HSE12s gives the (0001) surface of intermetallic Ta2Mo3 (R-3m) (slab thickness = 18.5 Å) a computed band gap of 0.00 eV.

HSE06+D3 predicts that a sheet of TiMo2S3Se3 (Cm) (2 layers) has a computed band gap of 0.75 eV.

DFT-HSE06 predicts that a neutral Au vacancy (next to 5 Au, 4 In and 1 Sn) in Au6In2Sn (C2/m) (27-atom cell) has an electronic density of states near the Fermi level (within about 0.4 eV) of 0.279 states/eV per atom.

MS1 gives ordered Cs0.5Rb0.5BrF (I4mm) an electron effective mass of 1.41 mₑ.

DFT (LDA) predicts that the (110) surface of MgLa2O4 (magnesium lanthanum oxide) (Cmce) (slab thickness = 5.0 Å) has an ionization energy of 4.68 eV.

DFT-PBEsol predicts that Al5As3PSb (Cm) has an empirically predicted hardness H_V of 5.722 GPa, a speed of sound (longitudinal, polycrystalline) of 5.778 km s⁻¹, a transverse elastic wave velocity in the polycrystal of 3.237 km s⁻¹ and a Debye temperature Θ_D from the average sound velocity of 374.3 K.

DFT-r2SCAN predicts that ordered Ta0.5Nb0.5W0.5Mo0.5 (F-43m) has an electronic density of states near the Fermi level (within about 0.4 eV) of 0.736 states/eV per atom.

r²SCAN+rVV10 predicts that a Ge(B) center (site 2 of 2) in beta-B4NiO7 (6.25% Ge-doped) has a total magnetic moment per cell of 7 μB and a largest local magnetic moment (spin contribution) of 1.579 μB.

r²SCAN+rVV10 predicts that a V(Al)[0] center (site 1 of 2) in LaFeAl2O6 (lanthanum iron aluminum oxide) (R3) (40-atom cell, μ_i = μ_i(pure element)) (remark: not the ground state) has a defect formation enthalpy ΔH_f of 10.02 eV.

r²SCAN+rVV10 gives a Mg(Bi) center (site 1 of 2) in Bi4GeTe7 (P-3m1) (substitution level 1/12) a substitution energy E_sub of -0.75 eV.

DFT-HSE06 gives Ag2GeMgTe4 (I-42m) a computed E_g^dir of 0.816 eV.

DFT-HSE06 gives the (100) surface of ZrTiCu (P4/nmm) (6.1 Å film) a workfunction of 3.30 eV.

DFT-PBEsol gives a Ru(Fe) center in Fe2O3 (iron oxide) (R-3c) (substitution level 1/16) an electronic density of states near the Fermi level (within about 0.4 eV) of 0.758 states/eV per atom, a spin polarization near the Fermi level of -71.49 %, a total magnetic moment per cell of 16 μB and a largest local magnetic moment (spin contribution) of 0.937 μB.

DFT-PBEsol gives intermetallic Nb2ZrCr (Cmmm) a volume per atom of 17.0 A^3/atom.

DFT-PBEsol gives intermetallic Co3Ni3Cu (P63/m) an electronic density of states near the Fermi level (within about 0.4 eV) of 1.146 states/eV per atom, a spin polarization near the Fermi level of -68.19 % and a largest local magnetic moment (spin contribution) of 1.691 μB.

MACE-MPA-0 (machine-learned potential) gives ordered In0.5Ga0.5As (P4/mmm) a VRH shear modulus G of 29.78 GPa, an E_Hill of 77.81 GPa, an InAs–GaAs mixing energy (Fm-3m endmembers as reference) of 46.29 meV/atom, a ν_VRH of 0.306, a speed of sound (longitudinal, polycrystalline) of 4.059 km s⁻¹ and a transverse elastic wave velocity in the polycrystal of 2.144 km s⁻¹.

GFN1-xTB (tight binding) predicts that intermetallic PdRhRu12 (P2/m) has a PdRu6–RhRu6 mixing energy (R-3m endmembers as reference) of 4.275 meV/atom.

DFT-PBEsol predicts that a Cl(Te) center in ordered YTe0.5Se0.5 (P4mm) (substitution level 1/8) has a substitution energy E_sub of -0.05 eV.

DFT-HSE06 gives Pb substituting for Ti (site 2 of 2) in Ti4MnSe8 (R-3m) (1 in 16) a largest local magnetic moment (spin contribution) of 4.587 μB.

DFT-HSE06 gives the (100) surface of K2MnI5 (potassium manganese iodide) (I4mm) (slab thickness = 12.5 Å) a surface energy γ of 0.06 J/m^2.

DFT-r2SCAN predicts that a S(Br) center (site 1 of 2) in AgBr6Na2Sb (R3) (substitution level 1/24) (remark: doubtful) has a substitution energy E_sub of 1.77 eV.

PET-OMat-S (machine-learned potential) predicts that a Sn(Si) center in VSi2 (vanadium silicide) (I4/mmm) (substitution level 1/18) has a substitution energy E_sub of 1.99 eV.

DFT-HSE06 gives the (10-10) surface of intermetallic NbNi2Al (P63/mmc) (slab thickness = 10.4 Å) an electronic density of states near the Fermi level (within about 0.2 eV) of 0.625 states/eV per atom.

r²SCAN+rVV10 gives a Ge(Si) center in wurtz-stannite Ag2CdS4Si (substitution level 1/4) a substitution energy E_sub of 1.07 eV.

WC gives a Nb(Mo) center in intermetallic MoIr3 (P63/mmc) (25% Nb-doped) an electronic density of states near the Fermi level (within about 0.4 eV) of 0.569 states/eV per atom.

MACE-MPA-0 (machine-learned potential) gives intermetallic MnFe2Ni2 (P4/mmm) (remark: doubtful: it relaxed to a cell whose proportions differ from the given one's by over 8%) a lowest Γ-point phonon frequency excluding acoustic modes (imaginary reported as negative) of 66.86 cm-1.

DFT-PBEsol predicts that Ti6GaC (titanium gallium carbide) (R-3) has an electronic density of states near the Fermi level (within about 0.2 eV) of 1.026 states/eV per atom, a VRH shear modulus G of 56.82 GPa, an E_Hill of 148.4 GPa, a C11 of 199.5 GPa, a C12 of 80.21 GPa and a C13 of 88.33 GPa.

PET-OMat-S (machine-learned potential) predicts that IrGe (iridium germanide) (Pnma) has a volume per atom of 16.0 A^3/atom. In experiments on it, the volume is 15.37 Å³/atom (diffraction).

DFT-r2SCAN predicts that intermetallic RuPt4Pd (P4/mmm) has a C33 of 348.5 GPa, a C44 of 96.55 GPa, a ν_VRH of 0.343, a speed of sound (longitudinal, polycrystalline) of 4.599 km s⁻¹, a transverse elastic wave velocity in the polycrystal of 2.249 km s⁻¹ and a Debye temperature Θ_D from the average sound velocity of 305.6 K.

mBEEF predicts that a neutral vanadium-on-Au antisite in intermetallic V2MoAu (P4/mmm) (32-atom cell, μ_i = μ_i(pure element)) (remark: doubtful: it includes the strain energy of another functional's geometry) has a defect formation enthalpy ΔH_f of 0.14 eV.

DFT-r2SCAN predicts that a Ge(Ga) center in ordered In0.75Ga0.25P0.5Sb0.5 (R3m) (substitution level 1/4) has an a-axis length of 4.350 Å, a c-axis length of 42.41 Å, an average distance from the impurity site to the 4 nearest atoms of 2.630 Å and a lattice volume change on a per-atom basis of 0.761 %.

optPBE-vdW gives TaPtSi (tantalum platinum silicide) (Pnma) an electronic density of states near the Fermi level (within about 0.4 eV) of 0.517 states/eV per atom.